Computed values

| Crystal | Symmetry | Case | expt. | Functional | Remark | Result |
|---|---|---|---|---|---|---|
| MgHf₃O₄ | Pm3̄m | - | - | MACE-MPA-0 (machine-learned potential) | - | formation energy -2.31 eV per atom |
| ordered Bi₂Se₀.₅Te₂.₅ | C2/m | - | - | rVV10 | - | formation energy -0.25 eV per atom |
| MgZn₂S₃ | P6₃mc | - | - | r2SCAN meta-GGA | - | formation energy -1.21 eV per atom |
| CaMnF6 | R-3 | +1.5% biaxial strain in the (0001) plane, other dimensions held | - | DFT (PBEsol) | without LO-TO splitting | highest zone-center phonon frequency 629 cm⁻¹ |
| MgCN2 | R-3m | -0.5% biaxial strain in the (11-20) plane | unstrained MgCN2 (R-3m): a = 3.273, c = 14.128 Å (powder X-ray diffraction) | HSE06 hybrid DFT | - | lattice constant c 14.03 Å; density 2.470 g/cm³; mean distance to the nearest neighbour 1.462 Å; shortest distance from Mg to its first shell of neighbours 2.186 Å; longest distance from Mg to its first shell of neighbours 2.196 Å; strain normal to the (11-20) plane 0.349 % |
| PbGe4SSe4 | R3m | - | - | DFT (PBEsol) | doubtful: the gap is so narrow that the bands may be inverted | mean electron effective mass 0.12 electron masses |
| Al2B3N5 | R3m | at 10 GPa | - | evGW0@PBEsol | - | theoretical band gap 4.12 eV |
| ZnSn₃ | I4/mmm | - | - | rev-vdW-DF2 | - | formation energy 0.07 eV per atom |
| PtCd | P4/nmm | - | - | DFT (PBEsol) | - | formation energy -0.13 eV per atom |
| α-HfNBr | - | - | - | r2SCAN+D3(BJ) | - | lowest optical phonon at the zone centre (negative if imaginary) 61.73 cm⁻¹; mean lattice thermal conductivity at 300 K 11.05 W/(m K); mean lattice thermal conductivity at 300 K with a single isotope of each element 11.19 W/(m K) |
| SrPd₂As₂ | I4/mmm | - | - | DFT (PBEsol) | - | bulk modulus 92 GPa |
| In₂Al₅N₄As₃ | Cm | - | - | MACE-MPA-0 (machine-learned potential) | doubtful: it relaxed to a cell whose proportions differ from the given one's by over 8% | volume 16.3 Å³ per atom |
| BaLaO₂Cl | P4mm | - | - | r2SCAN+rVV10 | - | theoretical band gap 3.49 eV |
| B33 HfNi | Cmcm | - | - | PET-OMAD-S (machine-learned potential) | - | volume 15.8 Å³ per atom |
| Hf₅Hg | P4/mmm | - | - | DFT-LDA | - | volume 20.5 Å³ per atom |
| ordered Sn₀.₅Si₀.₅S₀.₅Se₁.₅ | P3m1 | in the unit cell of SnGeSSe₃ | - | rVV10 | - | lowest optical phonon at the zone centre (negative if imaginary) 27.53 cm⁻¹ |
| CdHfN₂ | I4̄2d | - | - | HSE06 hybrid DFT | doubtful: it includes the strain energy of another functional's geometry | formation energy -0.79 eV per atom |
| BaMg₂Cu₂ | I4/mmm | under uniaxial strain of -1.5% in the [001] direction | - | DFT-LDA | doubtful | energy relative to the unstrained cell 0.642 meV/atom |
| SrYSi | P4/nmm | - | - | DFT (PBEsol) | - | resistivity at 300 K 107.0 μΩ cm |
| Ca2Hf3O8 | C2/m | - | - | r2SCAN meta-GGA | - | formation energy -3.63 eV per atom |
| KGaO₂ | P6₃/mmc | - | - | DFT-LDA | - | lowest optical phonon at the zone centre (negative if imaginary) 71.71 cm⁻¹; mean electronic relative permittivity 3.768; long-wavelength refractive index (mean over directions) 1.941; birefringence (extraordinary less ordinary index) -0.093 |
| MgBi₂ | I4₁22 | - | - | r2SCAN meta-GGA | - | formation energy -0.11 eV per atom |
| IrCu₈ | I4/mmm | under uniaxial strain of -0.75% in the [110] direction | - | PET-MAD-S 1.6 (machine-learned potential) | without LO-TO splitting | highest zone-center phonon frequency 233 cm⁻¹ |
| SnTaNbO₆ | Cm | (001)-plane biaxial strain: -0.5% | - | HSE06 hybrid DFT | without LO-TO splitting | highest zone-center phonon frequency 897 cm⁻¹ |
| Zr₂RuSi₂ | Immm | - | - | DFT (PBEsol) | - | resistivity at 300 K 37.1 μΩ cm |
| FrAg4Br5 | Immm | - | - | HSE06 hybrid DFT | - | mean electron effective mass 0.27 electron masses |
| RhPb₂ | Fm3̄m | - | RhPb2 (I4/mcm): volume = 21.64 Å³/atom (diffraction) | SCAN | - | volume 23.9 Å³ per atom |
| Mg₂CdC₃N₆ | C2/m | - | - | mBJ | - | mean electron effective mass 1.11 electron masses |
| ordered CdSiP₀.₅Sb₀.₅As | C2 | - | - | HSE06 hybrid DFT | - | volume 24.7 Å³ per atom |
| ordered Mg₀.₂₅Cd₀.₅Hg₀.₂₅Te | P3m1 | - | - | HSE06 hybrid DFT | - | theoretical band gap 1.14 eV |
| Y2AgAuS4 | Pm | - | - | DFT (PBEsol) | - | static dielectric constant 15.5 |
| Zr3Mo | Immm | - | - | SevenNet-0 (machine-learned potential) | doubtful: it relaxed to a cell whose proportions differ from the given one's by over 8%; without LO-TO splitting | highest zone-center phonon frequency 179 cm⁻¹ |